Calculated properties

At the rMS-RPBEl level, HfMoZn4 (space group F-43m) shows a computed energy gap of 0.0 eV. At the TM level, tetragonal InBSb2 (space group P-4m2, no. 115) (-1.6% uniaxial strain parallel to [001]) shows a computed energy gap of 0.0 eV. According to AM05, orthorhombic ZrPdIn (space group Cmcm, no. 63) has a computed energy gap of 0.0 eV. According to rev-vdW-DF2, tetragonal MgS (space group P4/nmm, no. 129) has a computed energy gap of 2.5 eV. According to SCAN, Li2TlI3 (space group P-4m2) (at 3 GPa) has a computed energy gap of 2.9 eV. At the N12-SX level, rhombohedral GaAlAsSb (space group R3m, no. 160) (-3% equibiaxial strain in (0001)) shows a computed energy gap of 0.4 eV. In experiments on AgGaSe2 (I-42d), the band gap is 1.8 eV. At the PBEsol level, tetragonal AgGaSe2 (space group P-4m2, no. 115) shows a computed energy gap of 0.0 eV. When MoSe2 (2H, P63/mmc) is measured, the band gap is 1.1 eV (bulk, indirect). At the rVV10 level, hexagonal MoSe2 (space group P63mc, no. 186) shows a computed energy gap of 0.0 eV. At the HSE06 level, orthorhombic VPd (space group Pmma, no. 51) (+0.75% uniaxial strain parallel to [100]) shows a computed energy gap of 0.0 eV. At the HSE06+D3(BJ) level, monoclinic SO3 (space group P21/c, no. 14) shows a computed energy gap of 7.8 eV. At the LDA level, cubic Ni6Zn2N (space group Fm-3m, no. 225) shows a computed energy gap of 0.0 eV. At the PBEsol0 level, tetragonal Ca4BiTe2Br (space group I4/mmm, no. 139) (under 2 GPa) shows a computed energy gap of 2.1 eV. According to HSE06, hexagonal Zr2CSi (space group P63/mmc, no. 194) has a computed energy gap of 0.0 eV. According to PBEsol, monoclinic CsH2N (space group Cm, no. 8) (+2% equibiaxial strain in (100)) has a computed energy gap of 1.9 eV. According to HSE06, hexagonal Sc3Ir2In3 (space group P-62m, no. 189) (in the unit cell of Ti3Ir2In3) has a computed energy gap of 0.0 eV. According to GW (G0W0 from r2SCAN), trigonal MgZn2Se3 (space group P31m, no. 157) (in the unit cell of MgZn2S3) has a computed energy gap of 3.7 eV. Experiment gives Mg2PN3 (Cmc21) a band gap of 5.0 eV (powder, diffuse reflectance). At the r2SCANh level, Mg2PN3 (space group Cmc21) shows a computed energy gap of 5.1 eV. According to HSE06, Ti3PtB4 (space group Pmmm) has a computed energy gap of 0.0 eV. At the mBJ level, tetragonal LiAlO2 (space group I-42d, no. 122) shows a computed energy gap of 7.3 eV. At the LDA level, trigonal Cd2Zn4S3Se3 (space group P3m1, no. 156) (-0.5% equibiaxial strain in (10-10)) shows a computed energy gap of 0.6 eV. At the DD-RSH-CAM level, rhombohedral H3OI (space group R3m, no. 160) (in the unit cell of H3OBr) shows a computed energy gap of 6.6 eV. At the r2SCAN+rVV10 level, orthorhombic Mg2PbSnS4 (space group Pmm2, no. 25) (in the unit cell of Mg2PbSnSe4) shows a computed energy gap of 1.2 eV. According to HSE06, cubic RbKS (space group F-43m, no. 216) has a computed energy gap of 3.1 eV. At the HSE06+D3 level, rhombohedral TeS2 (space group R-3m, no. 166) shows a computed energy gap of 0.8 eV. According to HSE06, trigonal TiMoN2 (space group P312, no. 149) has a computed energy gap of 0.0 eV. At the HSE06 level, orthorhombic TaNb2W2V (space group Cmmm, no. 65) shows a computed energy gap of 0.0 eV. According to optB86b-vdW, rhombohedral Cu4Ni2Sn3Sb3 (space group R32, no. 155) has a computed energy gap of 0.0 eV. According to PBEsol, tetragonal RhPd2Sn (space group P4/mmm, no. 123) (in the unit cell of RhNi2Sn) has a computed energy gap of 0.0 eV. As measured, unstrained BaO (rocksalt, Fm-3m) has a band gap of 4.0 eV. According to GLLB-SC, rock-salt BaO (-0.5% equibiaxial strain in (001)) has a computed energy gap of 4.5 eV. At the PBEsol level, triclinic Co4SbAs3S4 (space group P1, no. 1) shows a computed energy gap of 0.6 eV. According to PBE0, tetragonal Bi2O2Se (space group I4/mmm, no. 139) (under 5 GPa) has a computed energy gap of 1.9 eV. At the PBEsol level, orthorhombic ZrNb2C (space group Cmmm, no. 65) shows a computed energy gap of 0.0 eV.